DFT results

Task: estimate the r²SCAN result for Mg3Zr (space group Fm-3m).
Answer: volume 21.6 Å³/atom

Task: estimate the r²SCAN result for RuB2 (space group Pmmn).
Answer: volume 9.0 Å³/atom
Experiment gives RuB2 (Pmmn) a volume of 8.97 Å³/atom (diffraction).

Q: What does r²SCAN give for NaBaSrPt intermetallic (space group P3m1, No. 156)?
A: The volume is 43.1 Å³/atom.

Q: What does r2SCAN+rVV10 give for lead(IV) sulfide (space group R-3m, No. 166)?
A: The volume is 24.9 Å³/atom.